DFT (LDA) gives YSc₂Ga₂N₅ [R3m, no. 160] a m_e* of 0.42 m₀.
DFT (PBEsol) predicts that Li₂GaAlO₄ [P-3m1, no. 164] has a formation energy from the elements of -2.23 eV atom⁻¹.
SCAN predicts that Zn₄S₃O [Cm, no. 8] (+2.4% biaxial strain in the (010) plane, other dimensions held) has a calculated lowest direct bandgap of 0.981 eV.
HSE06@PBE gives SnC [P3m1, no. 156] a calculated band-gap energy of 1.41 eV.
rVV10 gives InB₃N₄ [Imm2, no. 44] (at 3 GPa) a V/N of 11.4 A^3/atom.
DFT (PBEsol) predicts that FePt [Pm-3m, no. 221] (remark: not the ground state) has a total magnetic moment per atom of 1.71 μB/atom. In the lab, FePt (P4/mmm) shows a saturation moment per atom of 1.7 μB (magnetization).
MACE-MPA-0 (machine-learned potential) gives ZnCr2O4 [Fd-3m] (+1.2% biaxial strain in the (001) plane) (remark: not the ground state) a V/N of 11.0 A^3/atom. In the lab, unstrained ZnCr2O4 (Fd-3m) shows a volume of 10.32 Å³/atom (298 K, diffraction).
DFT (r2SCAN) gives YAgSe₂ [P2₁2₁2₁, no. 19] a V/N of 24.9 A^3/atom.